DFT results

C1 Si1 Th2 (P6_3/mmc, #194), (21-30) face; DFT-r2SCAN (remark: perhaps lowered by a distortion); surface energy: 0.45 J/m²
Sb2 Sn5 Te8 (I4/mmm, #139); DFT-r2SCAN; formation energy: -0.18 eV per atom
Cu5 O6 Ta1 (C2/m, #12); r²SCAN+U+rVV10; shear modulus: 37 GPa; Young's modulus: 102 GPa
Mn2Fe7Si3 (P-1); DFT-r2SCAN; density: 6.88 g/cm³; energy above competing phases: 78 meV/atom; cohesive energy: 4.60 eV/atom; states at Fermi level: 0.62 per eV per atom
Li1 N1 Sn1 (P6_3mc, #186); r²SCAN+rVV10; volume: 15.0 Å³ per atom
Ca15 Eu1 O32 (C2, #5); DFT-r2SCAN (remark: the magnetic order is undecided); largest atomic moment: 6.70 μB; magnetisation: 0.14 T; lead of parallel spins over the best other order: 0.0 meV per magnetic atom
Al2 O12 Si3 Yb3 (Ia-3d, #230); DFT-r2SCAN; magnetic moment: 0.00 μB per atom
Nb2 S6 Ti1 (P-3m1, #164); DFT (LDA); bulk modulus: 60 GPa
strontium zirconium trioxide (R-3c, #167); DFT-r2SCAN; density: 5.40 g/cm³; cohesive energy: 6.79 eV/atom; vs lab value: SrZrO3 (orthorhombic-I perovskite, Pnma): density = 5.46 g/cm³ (298 K, theoretical density)
Hf12 O23 (P1, #1); DFT-r2SCAN; theoretical band gap: 1.84 eV
Ca2 I1 Li1 O6 (R-3, #148); DFT-r2SCAN; magnetic moment: 0.00 μB per atom
Heusler Rh2MnSn (Fm-3m); DFT-r2SCAN; volume: 15.3 Å³ per atom; vs lab value: volume = 15.20 Å³/atom (diffraction)